When Lu2TiO5 (space group Pnma) is calculated with r2SCAN, the enthalpy of formation is -3.70 eV atom⁻¹.
When Y3GaO6(110) (space group Cmc2_1) is calculated with the study of adsorption in HSE06+D4 (starting from r2SCAN's structures) (remark: at this coverage), the HSE06-D4 E_ad of H is 1.065 eV.
When Ca2Cu2Ge3 (space group Cmcm) is calculated with r2SCAN, the shear elastic modulus is 51 GPa and the Young modulus is 124 GPa.
When Zr5C3N2 (space group R-3m) is calculated with r2SCAN, the cell volume per atom is 12.7 Å³ per atom.
When UHf4C5 (space group R-3m) is calculated with r2SCAN, the magnetization M is 0.00 Bohr magnetons per atom.
When BaMg2P2 (space group P-3m1) is calculated with HSE06, the enthalpy of formation is -1.07 eV atom⁻¹.
When ordered ZnTe0.8Se0.2 (space group P3m1) is calculated with a fit to the RPA's screening (on r2SCAN's bands), the screening wavenumber is 1.17 Å⁻¹.
When HoFeI(0001) (space group R-3m) is calculated with r2SCAN+rVV10, the γ_surf is 0.13 J m-2.
We ran RPBE on Sc5Te4(110) (space group I4/m) and found that its CO adsorption energy (RPBE) is -0.83 eV.
When AgNb3O8 (space group P2_1/c) is calculated with HSE06, the computed bandgap is 3.24 eV.
When ordered CdTe0.25S0.75 (space group P-43m) is calculated with r2SCAN+rVV10, the elongation of the Wulff shape is 1, the flatness of the equilibrium crystal habit is 1, the Wulff area fraction of the main facet family is 96 %, the area-weighted mean surface energy from the Wulff construction is 0.48 J m-2, the energy of formation of a 5 nm nanocrystal is -0.585 eV atom⁻¹ and the Wadell sphericity of the Wulff polyhedron is 0.916.
When Na5GeAs3 (space group P2_1/c) is calculated with r2SCAN, the cell volume per atom is 23.3 Å³ per atom. Experiment gives it a volume of 23.53 Å³/atom (diffraction).
When SrSiN2 (space group P2_1/c) is calculated with r2SCAN, the interband spacing to the next-higher band at the electron band edge is 0.69 eV, the smallest energy separation to the next band among states near the valence band maximum is 0.13 eV, the smallest principal effective mass of holes is 0.81 m_e, the hole effective mass in the heaviest direction is 7.60 m_e, the magnitude of the exchange splitting of the valence band edge is 0.00 eV and the splitting between the top two valence bands at the VBM is 0.31 eV.
We ran r2SCAN+rVV10 on Ba3SbBO3 (space group P6_3/mmc) and found that its density is 5.04 g/cm3, its ΔE vs. competing phases is -47 meV per atom and its cohesive energy (E_coh) is 5.61 eV atom⁻¹.
We ran r2SCAN on the (10-14) surface of NaVO2 (space group R-3m) and found that its ionisation energy is 2.59 eV.
We ran r2SCAN on the neutral Va_Lu defect in LuAlO3 (space group Pnma) and found that its ΔM_tot per vacancy is 3 μ_B.
When KV3O7 (space group C2/m) is calculated with r2SCAN, the density is 3.56 g/cm3, the ΔE vs. competing phases is 5 meV per atom and the cohesive energy (E_coh) is 5.76 eV atom⁻¹.
We ran r2SCAN on Ca2Pd3 (space group Immm) and found that its shear elastic modulus is 28 GPa and its Young modulus is 74 GPa.
When chalcopyrite ZnSnSb2(110) is calculated with r2SCAN, the E_ads of CH3 (r2SCAN) is 0.52 eV.
When BaAl2O4 (space group P2_1) (spin polarization neglected) is calculated with r2SCAN, the density is 4.07 g/cm3 and the cohesive energy (E_coh) is 6.27 eV atom⁻¹. As measured, BaAl2O4 (P63) has a density of 3.99 g/cm³.
When Ca2HgZnSe4 (space group I-42m) is calculated with r2SCAN, the cell volume per atom is 30.4 Å³ per atom.
When LaCoO3 (space group Pnma) is calculated with r2SCAN, the magnetization M is 0.00 Bohr magnetons per atom. In the lab, LaCoO3 (phase not stated) shows a saturation moment per atom of 0.14 μB (film, 10 K, epitaxially strained on LSAT(111)).
When Hg7In32TcSe24(101) (space group P1) is calculated with r2SCAN+rVV10, the γ_surf is 0.44 J m-2.
We ran r2SCAN on Pt5AuS8 (space group F-43m) and found that its enthalpy of formation is -0.33 eV atom⁻¹.